DFT results

1. In3Au2PtNa3 in P-62m: DFT (PBE) volume 23 Å³/atom
2. Pt2VMg in P4/mmm: DFT (r2SCAN) volume 15 Å³/atom
3. LuPt2Zn in Fm-3m: DFT (r2SCAN) volume 17 Å³/atom
4. RuSc3Y3Te2 in P-62m: DFT (r2SCAN) volume 25 Å³/atom
5. K2TeO3 in P-3: r2SCAN+rVV10 volume 20 Å³/atom; vs observed: volume 20.11 Å³/atom (diffraction)
6. TiTl4S4 in P21/c: r2SCAN+rVV10 volume 28 Å³/atom
7. LuCl3 in P63/m: r2SCAN+rVV10 volume 24 Å³/atom
8. CeNa2O3 in C2/m: r2SCAN+rVV10 volume 14 Å³/atom
9. Sn2Na2O3 in I213: DFT (r2SCAN) volume 17 Å³/atom
10. KZnSO4F in P63: DFT (r2SCAN) volume 15 Å³/atom
11. Ga2Li in F-43m: DFT (r2SCAN) volume 18 Å³/atom
12. LiTlTe in Pnma: r2SCAN+rVV10 volume 27 Å³/atom